Computed values

Compound & Space group & expt. & Method & Average volume per atom [Å3/atom] \\
\hline
NaIn3Se3 & Pnnm & - & r²SCAN+rVV10 & 26.7 \\
RbLiS & P4/nmm & volume 23.67 Å³/atom (diffraction) & DFT (r2SCAN) & 23.6 \\
RbNa(BF$_{4}$)F & P3m1 & - & DFT (PBEsol) & 13.8 \\
HgTaS$_{2}$ & P6$_{3}$/mmc & - & r²SCAN+rVV10 & 21.4 \\
Hf$_{2}$Ti$_{2}$Cu$_{3}$ & P6/mmm & - & DFT (r2SCAN) & 15.6 \\
lead bromide chloride & F-43m & - & DFT (r2SCAN) & 31.1 \\
V3Re6Be2Al & Immm & - & DFT (r2SCAN) & 13.2 \\
KAuSe & Cmcm & volume 29.27 Å³/atom (diffraction) & DFT (r2SCAN) & 30.0 \\
Cs$_{2}$Au$_{2}$Cd & Immm & - & DFT (r2SCAN) & 34.0 \\
ThRhH$_{3}$ & Pm-3m & - & DFT (r2SCAN) & 10.6 \\
K2Li2SiSe4 & Ibam & - & DFT (r2SCAN) & 25.5 \\
KNaReH$_{9}$ & P-62m & - & r²SCAN+rVV10 & 10.1 \\
TlBi2F7 & Cm & - & DFT (r2SCAN) & 16.6 \\
Th$_{3}$Tc$_{3}$Ga$_{8}$ & Immm & - & DFT (r2SCAN) & 18.9 \\
Li$_{3}$MnCuAs$_{2}$ & Pmm2 & - & DFT (r2SCAN) & 15.2 \\
Y2CF2 & R-3m & - & r²SCAN+rVV10 & 15.7 \\
InTi$_{4}$N$_{3}$ & P-6m2 & - & DFT (r2SCAN) & 11.9 \\
TcP & Pnma & - & DFT (r2SCAN) & 13.5 \\
zinc carbodiimide & I-42d & volume 13.16 Å³/atom (293 K, diffraction) & DFT (r2SCAN) & 13.1 \\
LuAgS$_{2}$ & I4$_{1}$/amd & - & hybrid DFT (HSE06) & 21.5 \\
CaMg$_{2}$Si$_{3}$ & P6/mmm & - & DFT (PBEsol) & 19.5 \\
Li$_{9}$Cu$_{4}$Cl$_{7}$ & P4/mmm & - & optB86b-vdW & 16.0 \\
PbNbNBr$_{4}$ & C2 & - & r²SCAN+rVV10 & 26.6 \\
PdSi3As4 & I-42m & - & DFT (r2SCAN) & 21.3 \\